We ran HSE06 on HfNb (space group Fd-3m) and found that its energy of formation is 0.18 eV per atom.
When L10 TaIr is calculated with PBEsol, the bulk modulus is 299 GPa.
We ran PET-OMat-S (machine-learned potential) on Sc3Pd2Zn (space group #123) and found that its energy of formation is -0.73 eV per atom.
We ran r2SCAN on BaSrHf3S8 (space group #8) and found that its volume is 26.5 Å³ per atom.
When BaCu2 (space group #191) is calculated with MACE-MPA-0 (machine-learned potential), the energy of formation is -0.02 eV per atom.
When tungstenite (WS2) (space group #194) is calculated with PET-OMat-S+D3(BJ) (machine-learned potential), the mean lattice thermal conductivity at 300 K is 128.7 W/(m K), the lattice thermal conductivity across the c axis at 300 K is 191.7 W/(m K), the lattice thermal conductivity along the c axis at 300 K is 2.592 W/(m K) and the mean lattice thermal conductivity at 300 K with a single isotope of each element is 179.7 W/(m K). As measured, it has a thermal conductivity of 53 W/(m K) (bilayer), a thermal conductivity of 124 W/(m K) (in the basal plane, 295 K) and a thermal conductivity of 2.9 W/(m K) (along c, 295 K, frequency-domain thermoreflectance).
We ran HSE06 on Zr6CoIn2 (space group #189) and found that its volume is 21.4 Å³ per atom.
We ran HSE06 on CdBi2Te2Se2 (space group C2) and found that its theoretical smallest direct gap is 1.220 eV.
We ran PBEsol on K2YSbTe4 (space group #10) and found that its bulk modulus is 29 GPa.
We ran MACE-MPA-0 (machine-learned potential) on TiMnRhSi (space group #216) and found that its longitudinal speed of sound in a polycrystal is 6.995 km/s, its transverse speed of sound in a polycrystal is 3.951 km/s and its elastic Debye temperature is 559.9 K.
We ran AM05 on La2Y2O4TeSe (space group #38) and found that its mean electronic relative permittivity is 6.701 and its long-wavelength refractive index (mean over directions) is 2.589.
When ordered Ga0.8Al0.2Sb (space group #119) is calculated with AM05 (remark: doubtful: the gap is so narrow that the bands may be inverted), the mean electron mass is 0.02 electron masses.